When W3Nb4 [R-3m, No. 166] is calculated with PBEsol, the atomic volume is 17.2 Å^3/atom.
When ordered Sc0.8In0.2N [R-3m, No. 166] ((0001) biaxial strain, ε = +1%) is calculated with LDA, the atomic volume is 11.4 Å^3/atom.
Experimentally, unstrained Si2N2O (Cmc21) has a volume of 11.82 Å³/atom (diffraction). We ran SevenNet-0 (machine-learned potential) on sinoite (Si2N2O) (uniaxial strain ∥ [010]: +1%) and found that its atomic volume is 12.2 Å^3/atom.
We ran LDA on TlGaTi2S6 [Pmm2, No. 25] ((001) biaxial strain, ε = +1.6%) and found that its atomic volume is 21.9 Å^3/atom.
We ran PET-MAD-S 1.6 (machine-learned potential) on Ag4SnIn [R3, No. 146] (8 GPa) and found that its atomic volume is 17.8 Å^3/atom.
When B2 ScAl [Pm-3m] (-1.5% biaxial strain in the (001) plane) is calculated with r2SCAN, the atomic volume is 19.0 Å^3/atom.
We ran PBE+D3(BJ) on Ag2PNS4 [Cm, No. 8] ((001) biaxial strain, ε = +0.8%) and found that its atomic volume is 18.7 Å^3/atom.
When ordered W0.25Mo0.75Te2 [Pmm2, No. 25] ((010) biaxial strain, ε = -0.8%) is calculated with rev-vdW-DF2, the atomic volume is 25.1 Å^3/atom.
When SnGeTe2 [Pmn21] (at 3 GPa) is calculated with rev-vdW-DF2, the atomic volume is 27.5 Å^3/atom.
We ran PBE on PbSrTi2O6 [P4/mmm, No. 123] (20 GPa) and found that its atomic volume is 11.3 Å^3/atom.
When MoCrC2 [P63/mmc, No. 194] is calculated with PBEsol, the atomic volume is 9.2 Å^3/atom.
We ran Stillinger-Weber (force field) on Cd3Zn3Se2Te4 [P3m1, No. 156] (uniaxial strain ∥ [1-100]: +2%) and found that its atomic volume is 29.1 Å^3/atom.
We ran r2SCAN on Na2PtC2 [P-3m1, No. 164] and found that its atomic volume is 18.1 Å^3/atom.
When LuAl3O6 [R3, No. 146] is calculated with SevenNet-l3i5 (machine-learned potential), the atomic volume is 9.7 Å^3/atom.
When Co3RhAl4 [Im-3m, No. 229] ((110) biaxial strain, ε = -1.5%) is calculated with PBE, the atomic volume is 11.9 Å^3/atom.
When Co2ZrSi2 [I4/mmm, No. 139] ((001) biaxial strain, ε = -3%) is calculated with PET-OMAD-S (machine-learned potential), the atomic volume is 12.7 Å^3/atom.